DFT results

LaPdCuSi2 (I-4m2, #119), pH: 7 | a Pourbaix diagram (r2SCAN, with tabulated energies of ions and oxides) | driving force to decompose in water at pH 7 and 1.23 V 5.28 eV per atom | share of its atoms other than O and H that dissolve or leave as gas at pH 7 and 1.23 V 60 % | volume of the solids with oxygen that it turns into at pH 7 and 1.23 V, over its own 0.5